DFT results

When sphalerite-type cadmium telluride (r2SCAN+rVV10 optimized structure) is calculated with HSE06 hybrid DFT, the theoretical energy band gap is 1.54 eV. As measured, CdTe (F-43m) has a band gap of 1.51 eV (single crystal, 300 K, optical absorption).